Q: What does r2SCAN meta-GGA give for GaMg2N4Sb (No. 121)?
A: The bulk modulus K is 147 GPa.

Task: estimate the r2SCAN meta-GGA result for Ga2Li5Mg5 (No. 12).
Answer: bulk modulus K 33 GPa

Task: estimate the r2SCAN meta-GGA result for CuF4V (No. 14).
Answer: bulk modulus K 61 GPa

Q: What does r2SCAN meta-GGA give for Fe2Si2Sr (No. 139)?
A: The bulk modulus K is 56 GPa.

Task: estimate the r2SCAN+U result for nickel tellurite (No. 148).
Answer: bulk modulus K 29 GPa

Q: What does r2SCAN+rVV10 give for Cs2In2O3 (No. 30)?
A: The bulk modulus K is 50 GPa.

Q: What does r2SCAN+rVV10 give for InRbSb4 (No. 5)?
A: The bulk modulus K is 16 GPa.

Task: estimate the DFT (PBEsol) result for ScSiS (P3m1).
Answer: bulk modulus K 102 GPa

Task: estimate the r2SCAN meta-GGA result for Mn2NTe (No. 63).
Answer: bulk modulus K 31 GPa

Q: What does r2SCAN meta-GGA give for CaLu2Mg2O12Ti3 (No. 142)?
A: The bulk modulus K is 145 GPa.

Measurements on V2O5 (Pmmn) find a bulk modulus of 50 GPa.
Q: What does r2SCAN+D4 give for V2O5 (Pnma)?
A: The bulk modulus K is 48 GPa.

Task: estimate the r2SCAN meta-GGA result for Mg2N2Zn (No. 73).
Answer: bulk modulus K 129 GPa

When CaCr2O4 (Pnma) is measured, the bulk modulus is 183 GPa (295 K, synchrotron X-ray diffraction to 16.2 GPa).
Q: What does r2SCAN+U give for CaCr2O4 (Fd-3m)?
A: The bulk modulus K is 171 GPa.

Task: estimate the r2SCAN meta-GGA result for C3Mo4N3Ta2 (No. 8).
Answer: bulk modulus K 360 GPa

Task: estimate the r2SCAN meta-GGA result for thorium molybdate (No. 164).
Answer: bulk modulus K 20 GPa

Task: estimate the r2SCAN meta-GGA result for Ba2TiMoO6 (Fm-3m).
Answer: bulk modulus K 183 GPa

Task: estimate the DFT (PBEsol) result for CdZr4N6 (C2/m).
Answer: bulk modulus K 176 GPa

Q: What does r2SCAN+rVV10 give for Sb2Te (No. 164)?
A: The bulk modulus K is 39 GPa.

Q: What does r2SCAN meta-GGA give for magnesium niobate (No. 60)?
A: The bulk modulus K is 150 GPa.

Q: What does r2SCAN meta-GGA give for shandite-type In2Ni3S2?
A: The bulk modulus K is 86 GPa.

Q: What does r2SCAN+rVV10 give for Ba8AgP5 (I-4)?
A: The bulk modulus K is 33 GPa.

Task: estimate the r2SCAN+rVV10 result for PbSe4Sn3 (No. 11).
Answer: bulk modulus K 31 GPa

Q: What does r2SCAN meta-GGA give for IrLaSb3 (No. 57)?
A: The bulk modulus K is 84 GPa.

Q: What does r2SCAN+rVV10 give for Ag2AlGaTe4 (No. 121)?
A: The bulk modulus K is 50 GPa.